Calculated properties

CdI [C2/m, monoclinic] was studied in r2SCAN+D4, where its volume equals 39 Å³/atom.
Within r2SCAN meta-GGA, Ga4Rh3 [R-3m, rhombohedral] is found to have a volume of 15 Å³/atom.
Within r2SCAN meta-GGA, Sc3AgN [Pm-3m] is found to have a volume of 17 Å³/atom.
NbS2 [P-6m2] was studied in optB86b-vdW, where its volume equals 21 Å³/atom.
Within r2SCAN+rVV10, spinel germanium nitride is found to have a volume of 10 Å³/atom.
Within r2SCAN+rVV10, Th2N2S [P-3m1] is found to have a volume of 19 Å³/atom.
In the lab, LiCl (Fm-3m) shows a volume of 17.00 Å³/atom (diffraction). lithium chloride [Fm-3m, cubic] was studied in HSE06+D3, where its volume equals 16 Å³/atom.
Within r2SCAN meta-GGA, SnHfO4 [Pnc2, orthorhombic] is found to have a volume of 12 Å³/atom.
Within r2SCAN meta-GGA, Pt2RhNi2 [I4mm, tetragonal] is found to have a volume of 13 Å³/atom.
BeCsBN2 [Cm, monoclinic] was studied in r2SCAN+rVV10, where its volume equals 14 Å³/atom.
Within r2SCAN meta-GGA, AgYTe2 [P-421m, tetragonal] is found to have a volume of 30 Å³/atom.
Within GGA-PBEsol, Sn2Sc2La2C [I4/mmm, tetragonal] is found to have a volume of 25 Å³/atom.